{"formula": "B2 ruthenium monoaluminide", "case": "ε_[111] = -1.5%, uniaxial", "measured": "unstrained RuAl (Pm-3m): volume 13.39 Å³/atom (diffraction)", "xc": "r²SCAN-L", "atomic volume [Å3/atom]": 13}
{"formula": "La2CuZnSi2", "sg": "Amm2", "xc": "PBEsol", "atomic volume [Å3/atom]": 21}
{"formula": "Y2AlGaO4S2", "sg": "I4mm", "xc": "HSE06", "atomic volume [Å3/atom]": 15}
{"formula": "CsCl-type RuSi", "sg": "Pm-3m", "case": "-1.2% uniaxial strain along [111]", "xc": "PET-OMAD-S (machine-learned potential)", "atomic volume [Å3/atom]": 12}
{"formula": "tetragonal SnGe6Si", "sg": "I-4, no. 82", "case": "(001) biaxial strain, ε = +3%", "xc": "LDA", "atomic volume [Å3/atom]": 24}
{"formula": "Cs2SiCl5I", "sg": "I4mm", "xc": "HSE06", "atomic volume [Å3/atom]": 34}
{"formula": "hexagonal LiLa2C3O9F", "sg": "P-6m2, no. 187", "xc": "SevenNet-l3i5 (machine-learned potential)", "atomic volume [Å3/atom]": 12}
{"formula": "cubic TiRu2", "sg": "Fd-3m, no. 227", "xc": "HSE06", "atomic volume [Å3/atom]": 15}
{"formula": "tetragonal ZrNbAs", "sg": "I4/mmm, no. 139", "case": "(001) biaxial strain, ε = -1.6%", "xc": "TM", "atomic volume [Å3/atom]": 18}
{"formula": "hexagonal cadmium(II) telluride", "case": "(11-20) biaxial strain, ε = +1%", "measured": "unstrained CdTe (F-43m): volume 34.01 Å³/atom (diffraction)", "xc": "PBEsol+D3(BJ)", "atomic volume [Å3/atom]": 33}
{"formula": "orthorhombic Y2PdSn", "sg": "Amm2, no. 38", "xc": "vdW-DF", "atomic volume [Å3/atom]": 26}
{"formula": "tetragonal SnSi6C", "sg": "P-42m, no. 111", "xc": "SCAN+rVV10", "atomic volume [Å3/atom]": 18}
{"formula": "BaHfP2O8", "sg": "C2/m", "xc": "SevenNet-0+D3(BJ) (machine-learned potential)", "atomic volume [Å3/atom]": 15}
{"formula": "tetragonal HfAg5", "sg": "P4/mmm, no. 123", "xc": "MACE-MPA-0 (machine-learned potential)", "atomic volume [Å3/atom]": 19}
{"formula": "orthorhombic La2Sc3P4As", "sg": "Imm2, no. 44", "case": "(010) biaxial strain, ε = +1.6%", "xc": "r2SCAN", "atomic volume [Å3/atom]": 24}
{"formula": "tetragonal silver thioaluminate", "sg": "P-4m2, no. 115", "case": "P = 1 GPa", "measured": "AgAlS2 (P3m1) at ambient pressure: volume 18.14 Å³/atom (diffraction)", "xc": "r2SCAN", "atomic volume [Å3/atom]": 21}
{"formula": "rhombohedral W3N2", "sg": "R-3m, no. 166", "xc": "HSE06", "atomic volume [Å3/atom]": 11}
{"formula": "trigonal Hg4STe3", "sg": "P3m1, no. 156", "xc": "PBEsol", "atomic volume [Å3/atom]": 32}
{"formula": "tetragonal KNaHgTe2", "sg": "I-4m2, no. 119", "xc": "PBEsol", "atomic volume [Å3/atom]": 32}
{"formula": "orthorhombic HgZnS2", "sg": "Pna21, no. 33", "case": "(001) biaxial strain, ε = -1%", "xc": "r2SCAN", "atomic volume [Å3/atom]": 22}
{"formula": "CaF2-type nickel disilicide", "case": "ε_[110] = +3%, uniaxial", "measured": "unstrained NiSi2 (Fm-3m): volume 13.17 Å³/atom (diffraction)", "xc": "BEEF-vdW", "atomic volume [Å3/atom]": 14}
{"formula": "tetragonal SnSSe", "sg": "I41md, no. 109", "case": "ε_[110] = +1%, uniaxial", "xc": "PET-MAD-S 1.6 (machine-learned potential)", "atomic volume [Å3/atom]": 25}
{"formula": "tetragonal Ag2ZnPbTe4", "sg": "I-42m, no. 121", "xc": "r2SCAN", "atomic volume [Å3/atom]": 33}
{"formula": "L21 MnPd2In", "xc": "PET-OMat-S (machine-learned potential)", "atomic volume [Å3/atom]": 16}
{"formula": "Sr2SSe", "sg": "R3m", "xc": "WC", "atomic volume [Å3/atom]": 29}
{"formula": "B3 lithium chloride", "measured": "LiCl (Fm-3m): volume 17.00 Å³/atom (diffraction)", "xc": "r2SCAN", "atomic volume [Å3/atom]": 20}
{"formula": "Sn2SSe", "sg": "Cm", "xc": "PET-MAD-S 1.6 (machine-learned potential)", "atomic volume [Å3/atom]": 27}
{"formula": "cubic Ba2As", "sg": "Fm-3m, no. 225", "measured": "Ba2As (I4/mmm): volume 38.07 Å³/atom (diffraction)", "xc": "HISS+SOC", "atomic volume [Å3/atom]": 40}
{"formula": "tetragonal Hf5Pd", "sg": "P4/mmm, no. 123", "xc": "BLYP", "atomic volume [Å3/atom]": 22}
{"formula": "orthorhombic CaNiAgSi2", "sg": "F222, no. 22", "xc": "HISS", "atomic volume [Å3/atom]": 17}
{"formula": "MgCu2GeSe4", "sg": "I-42m", "xc": "HSE06", "atomic volume [Å3/atom]": 23}
{"formula": "TaNi6Zn", "sg": "P-6m2", "xc": "PET-OMat-S (machine-learned potential)", "atomic volume [Å3/atom]": 12}